DFT results

GGA-PBE gives substitutional aluminum on the germanium site in phenacite-type germanium nitride (1/12 substitution) (remark: doubtful) a net μ_spin per cell of 0.007 μB and a maximum spin magnetic moment on a single atom of 0.001 μB. MACE-MPA-0 (machine-learned potential) gives a neutral hafnium-on-germanium antisite (site 1 of 2) in HfSnGe2O8 (space group C2, #5) (24-atom supercell, referenced to the pure elements) a defect formation energy of -5.26 eV. PW91 predicts that the intermetallic MnAu2Al (110) surface (space group Fm-3m, #225) (slab thickness = 9.0 Å) (remark: doubtful: it includes the strain energy of another functional's geometry) has an E_surf of 1.16 J m-2. optB86b-vdW predicts that ordered Si1.5Ge0.5C (space group P21, #4) (remark: doubtful: it includes the strain energy of another functional's geometry) has a mixing enthalpy with respect to Cmc21 SiGe and Cmc21 SiC of -72.40 meV atom⁻¹. PET-OMAD-S (machine-learned potential) predicts that a neutral W vacancy in NbWS3Te (space group P3m1) (under +0.8% of biaxial strain in the (0001) plane (on the ordered crystal's own axes), 24-atom cell, from the pure elements) (remark: doubtful: it includes the strain energy of another functional's geometry) has a defect formation energy of 3.23 eV. PBE+D3(BJ) predicts that Pt3Se4S2 (space group R3, #146) has an atomic volume of 18.9 Å³/atom. GGA-PBE gives a neutral tin-on-copper antisite in CuAlSnO4 (copper aluminum tin oxide) (space group Imma, #74) (28 atoms per supercell) an average outward displacement of the defect's nearest neighbors of 0.109 Å and a maximum displacement of a host atom from its unrelaxed position of 0.122 Å. r²SCAN gives the (10-11) face of rubidium carbonate (Rb2CO3) (space group P63/mcm, #193) (slab thickness = 4.1 Å) an average nearest-neighbour interatomic distance of 1.804 Å, a separation of the film's two opposite outermost atomic planes of 2.766 Å and a shortest interatomic distance of 1.296 Å. rev-vdW-DF2 predicts that a sheet of 3R-TaS2 (space group R3m) (2 layers) has a cleavage energy of 0.40 J m-2. WC gives the (110) surface of TaP (space group I41md) (7.0 Å film) (remark: doubtful: it includes the strain energy of another functional's geometry) an E_surf of 2.64 J m-2. GGA-PBE predicts that a thin (110)-oriented layer of RuNiSi2 (ruthenium nickel silicide) (around 8 angstroms thick, outermost ruthenium swapped out for iridium) has a workfunction of 4.87 eV. GGA-PBEsol gives a thin (111)-oriented layer of rhodium metal (Rh) (around 11 angstroms thick, outermost rhodium swapped out for nickel) a workfunction of 4.93 eV. LDA gives the neutral niobium vacancy in TaNbSSe3 (space group P3m1, #156) (24-atom supercell, referenced to the pure elements) (remark: doubtful: it includes the strain energy of another functional's geometry) a defect formation energy of 5.06 eV. GGA-PBEsol gives a thin (110)-oriented layer of intermetallic CrCo (slab thickness ca. 9 Å, Miller indices {100} in the underlying cubic lattice, Nb substitution at the outermost Cr positions) a workfunction of 4.27 eV. r²SCAN gives the (11-20) surface of Be3CdS3Se (space group R3m) (7.2 Å film) an ionization energy of 5.91 eV. GGA-PBEsol gives substitutional gallium on the iron site in intermetallic FePt2Co (space group P4/mmm, #123) (1/8 substitution) an energy of substitution of -0.79 eV. GGA-PBE predicts that a thin (100)-oriented layer of vanadium dioxide (VO2) (around 11 angstroms thick, outermost oxygen swapped out for sulfur) (remark: doubtful) has a workfunction of 5.59 eV. GGA-PBE predicts that the alpha-PbO2-type tin dioxide (001) surface (space group Pbcn, #60) (slab thickness = 10.5 Å) has a computed smallest direct gap of 0.548 eV. When SnO2 (Pbcn) is measured, the band gap is 3.74 eV (film, optical transmission). rev-vdW-DF2 predicts that a two-dimensional crystal of HfZrTiSe6 (hafnium zirconium titanium selenide) (space group R3, #146) (1L) (remark: doubtful: it includes the strain energy of another functional's geometry) has a ΔE_f of -1.22 eV per atom. PBE+D3(BJ) predicts that a thin (10-10)-oriented layer of aluminum arsenide (AlAs) (around 14 angstroms thick, outermost arsenic swapped out for antimony) has a conduction band minimum below the vacuum level of 3.76 eV. LDA gives substitutional phosphorus on the sulfur site in Ga4Te2SeS (space group P3m1, #156) (1/4 substitution) (remark: doubtful: it includes the strain energy of another functional's geometry) an energy of substitution of 1.36 eV. r²SCAN gives the TiTaSiGe (100) surface (space group Pmmn, #59) (slab thickness = 7.2 Å) an electronic density of states near the Fermi level (within about 0.2 eV) of 0.460 states/eV per atom. non-SCC DFTB+LJ (tight binding) gives a two-dimensional crystal of boron nitride (BN) (space group Fmm2, #42) (2-layer-thick film) a computed smallest direct gap of 3.841 eV. Experiment gives BN (hexagonal (layered), P63/mmc) a smallest direct gap of 6.42 eV (film, 300 K, photocurrent excitation spectroscopy). GGA-PBEsol gives the corundum-type indium(III) oxide (0001) surface (slab thickness = 7.2 Å) a conduction band minimum below the vacuum level of 5.17 eV. As measured, In2O3 (Ia-3) has an electron affinity of 4.5 eV. LDA gives the Ta2NbGe3Si3 (001) surface (space group C2, #5) (slab thickness = 20.1 Å) (remark: doubtful: it includes the strain energy of another functional's geometry) an E_surf of 2.46 J m-2. GGA-PBEsol gives a neutral Pb vacancy in rock-salt PbTe (space group Fm-3m) (32-atom cell) (remark: doubtful: the moment doesn't fit the electron count, so bands are partly filled on this k-mesh) a net μ_spin per cell of 0.963 μB and a maximum spin magnetic moment on a single atom of 0.053 μB. HSE gives a (101) film of LiMgN (about 12 Å thick, with Ag for the outermost Li) a computed smallest direct gap of 0.997 eV. HSEsol predicts that the ordered AlP0.5As0.5 (11-20) surface (space group R3m, #160) (slab thickness = 3.9 Å) has a computed VBM–CBM gap of 2.81 eV. GGA-PBEsol gives intermetallic KHg2 (space group Imma, #74) an electronic density of states near the Fermi level (within about 0.4 eV) of 0.468 states/eV per atom. r²SCAN gives the intermetallic LiSc (100) surface (space group P4/nmm, #129) (slab thickness = 8.0 Å) (remark: doubtful: it includes the strain energy of another functional's geometry) an E_surf of 0.93 J m-2. GGA-PBE predicts that the intermetallic TlIn (11-20) surface (space group R-3m, #166) (slab thickness = 7.0 Å) has a workfunction of 3.74 eV. rSCAN gives substitutional arsenic on the nitrogen site in aluminum nitride (AlN) (1/18 substitution) (remark: doubtful: it includes the strain energy of another functional's geometry) an energy of substitution of 5.72 eV.